{"compound": "thulium palladium germanide (Tm2PdGe)", "space_group": "#11", "method": "r2SCAN meta-GGA", "remark": "4f moments left out", "total magnetic moment per atom [μ_B/atom]": 0.00}
{"compound": "Ga16Sn7OsO32", "space_group": "Cm", "system": "(011) surface", "method": "r2SCAN meta-GGA", "surface formation energy [J m-2]": 0.88}
{"compound": "lithium tungsten oxide (Li2W2O7)", "space_group": "#2", "method": "r2SCAN meta-GGA", "mean atomic volume [A^3/atom]": 12.4, "measured": "volume = 12.26 Å³/atom (diffraction)"}
{"compound": "Ni2SbAsO6", "space_group": "P-1", "system": "(10-1) surface", "method": "r2SCAN+U+rVV10", "surface formation energy [J m-2]": 1.05}